Simulation summary

With SCAN, we obtain for ordered BeGeP1.5Sb0.5 (space group C2) a volume of 19 Å³ per atom.

Calculations on Pd2AgZn (space group Fm-3m) with PET-OMAD-S (machine-learned potential) yield a volume of 15 Å³ per atom.

Calculations on TiSnPtS6 (space group R3) (at 8 GPa) with PET-MAD-S 1.6+D3(BJ) (machine-learned potential) yield a volume of 18 Å³ per atom.

With r2SCAN+SOC, we obtain for Zr2MoAu (space group P4/mmm) a volume of 19 Å³ per atom.

Calculations on W3Ti (space group Fm-3m) with r2SCAN+SOC yield a volume of 16 Å³ per atom.

With HSE06, we obtain for CsK2Cu3As2 (space group R-3m) a volume of 27 Å³ per atom.

Calculations on Sr2Ru4Ge2AsP (space group Amm2) with MACE-MPA-0 (machine-learned potential) yield a volume of 19 Å³ per atom.

Calculations on GeSi7 (space group Cm) (-1.6% biaxial strain in the (001) plane) with HSE06 yield a volume of 20 Å³ per atom.

Calculations on tin telluride (SnTe) (space group P3m1) with vdW-DF3-opt2 yield a volume of 35 Å³ per atom. Experiment gives SnTe (Fm-3m) a volume of 31.55 Å³/atom (diffraction).

With BEEF-vdW, we obtain for Mo2Sn3Sb (space group Fmm2) a volume of 21 Å³ per atom.

With vdW-DF-cx, we obtain for NaTl2NbSe4 (space group I-42m) a volume of 29 Å³ per atom.

With PBEsol, we obtain for IrPtSn4 (space group P4/mmm) (+1.6% biaxial strain in the (001) plane) a volume of 22 Å³ per atom.

Calculations on Mn2As5P3 (space group P1) with r²SCAN yield a volume of 17 Å³ per atom.

With HSE06, we obtain for BaNiSn3 (space group I4mm) (-2% biaxial strain in the (001) plane) a volume of 25 Å³ per atom.

Calculations on ordered Ga0.5Al0.5BP2 (space group Pm) with LDA yield a volume of 15 Å³ per atom.

Calculations on Zn4GaGe (space group Pmmm) with SG4 yield a volume of 16 Å³ per atom.

With r²SCAN, we obtain for MgCd2WN4 (space group I-42m) a volume of 15 Å³ per atom.

Calculations on Rb2ScAgCl6 (space group Fm-3m) with CHGNet 0.3.0 (machine-learned potential) yield a volume of 29 Å³ per atom.

Calculations on silicon phosphide (SiP) (space group R-3m) with r2SCAN+rVV10 yield a volume of 20 Å³ per atom. Experiment gives SiP (Cmc21) a volume of 20.64 Å³/atom (293 K, diffraction).

With MEAM (force field), we obtain for V3Ni2 (space group I4/mmm) (+2% uniaxial strain along [001]) a volume of 13 Å³ per atom.

With SCAN+rVV10, we obtain for ordered In0.4Ga0.4Al0.2As (space group I-4m2) a volume of 25 Å³ per atom.

Calculations on ordered Cd0.25Hg0.25Zn0.5S (space group I-4) with PBEsol yield a volume of 22 Å³ per atom.

With r²SCAN, we obtain for AgPF4 (space group P4/mmm) a volume of 12 Å³ per atom.

Calculations on TiNbGe2As2 (space group P4mm) with r2SCAN+SOC yield a volume of 17 Å³ per atom.